First-principles data

PBEsol gives HfGeSi2O8 (Imm2) (-1% biaxial strain in the (001) plane) a mean atomic volume of 9.4 Å³ per atom.
PW91 predicts that PbZrO2Se (P4/mmm) (at 7.5 GPa) has a mean atomic volume of 18.0 Å³ per atom.
PET-OMat-S (machine-learned potential) predicts that Ca2Hg2CTe (P-6) has a mean atomic volume of 24.5 Å³ per atom.
PBEsol gives Ru2PtNi (P3m1) (-1% biaxial strain in the (0001) plane) a mean atomic volume of 13.0 Å³ per atom.
LDA predicts that ordered InP0.5As0.5 (P-4m2) has a mean atomic volume of 26.0 Å³ per atom.
PBE predicts that Y2Sc3N5 (C2/m) (+1.5% biaxial strain in the (001) plane) has a mean atomic volume of 13.0 Å³ per atom.
PET-OMat-S (machine-learned potential) predicts that Ti2TaCo3 (Cm) has a mean atomic volume of 13.7 Å³ per atom.
MACE-MPA-0 (machine-learned potential) gives ReRu9 (P-6m2) (+0.5% biaxial strain in the (0001) plane) a mean atomic volume of 14.1 Å³ per atom.
PBE+D3(BJ) predicts that AuAgMg2 (Fm-3m) has a mean atomic volume of 17.2 Å³ per atom.
r²SCAN predicts that Cs2PdBr3Cl (Amm2) has a mean atomic volume of 41.3 Å³ per atom.
PBEsol predicts that simple cubic antimony has a mean atomic volume of 28.7 Å³ per atom. Experimentally, it has a volume of 31.55 Å³/atom (diffraction).
PBEsol predicts that zinc germanium nitride (R3m) has a mean atomic volume of 11.5 Å³ per atom. Experimentally, ZnGeN2 (Pna21) has a volume of 11.40 Å³/atom (diffraction).
PBEsol predicts that Sn4SeTe3 (C2/m) has a mean atomic volume of 29.6 Å³ per atom.
MACE-MPA-0 (machine-learned potential) predicts that SrAl2PbO6 (P4/mmm) has a mean atomic volume of 11.3 Å³ per atom.
PBEsol gives In4PAs3 (P-43m) (-0.8% uniaxial strain along [111]) a mean atomic volume of 27.4 Å³ per atom.
r²SCAN predicts that scandium tantalate (P-4m2) has a mean atomic volume of 10.5 Å³ per atom.
PET-OMAD-S (machine-learned potential) predicts that barium calcium tungstate (I4/m) (+1.2% biaxial strain in the (110) plane) has a mean atomic volume of 14.9 Å³ per atom. In experiments on unstrained Ba2CaWO6 (I4/m), the volume is 14.76 Å³/atom (diffraction).
PW91 predicts that ordered Si0.5Sn0.5 (P3m1) has a mean atomic volume of 28.1 Å³ per atom.
PBEsol gives R8 tin (R-3) a mean atomic volume of 30.2 Å³ per atom. In the lab, Sn (I41/amd) shows a volume of 27.05 Å³/atom (diffraction).
PET-OMAD-S (machine-learned potential) gives HfW2Mo3N6 (P-3m1) (+2.25% biaxial strain in the (11-20) plane) a mean atomic volume of 10.4 Å³ per atom.
PBEsol gives Ni (I4/mmm) a mean atomic volume of 10.5 Å³ per atom. Measurements on Ni (Fm-3m) find a volume of 10.94 Å³/atom (diffraction).
PBE predicts that ordered Mg0.75Zn0.25O (Cmmm) (-1.6% uniaxial strain along [010]) has a mean atomic volume of 9.7 Å³ per atom.
PBEsol gives LaRu2Ge2 (I4/mmm) (-1% biaxial strain in the (110) plane) a mean atomic volume of 18.1 Å³ per atom.
LDA predicts that PtS2 (P-3m1) has a mean atomic volume of 16.5 Å³ per atom. In experiments on it, the volume is 18.26 Å³/atom (diffraction).
PET-OMat-S (machine-learned potential) gives RuPdSi2 (P21) a mean atomic volume of 13.5 Å³ per atom.
PBEsol predicts that HfZr2GeO8 (Amm2) (at 6 GPa) has a mean atomic volume of 10.5 Å³ per atom.
PBE predicts that CdZnSn2Sb4 (I-4) (-3% uniaxial strain along [100]) has a mean atomic volume of 34.1 Å³ per atom.
PBE predicts that Ta3VSe10 (Cm) has a mean atomic volume of 29.3 Å³ per atom.
PBEsol predicts that WNb2Mo3Co7 (R3m) has a mean atomic volume of 12.6 Å³ per atom.
PBE gives Pd2Ni2GeSi3 (Pm) a mean atomic volume of 14.1 Å³ per atom.
PBE gives InAlO3 (Pm-3m) a mean atomic volume of 10.3 Å³ per atom.
PET-OMAD-S (machine-learned potential) gives Ge6Sn2Se7Te (Pm) a mean atomic volume of 23.7 Å³ per atom.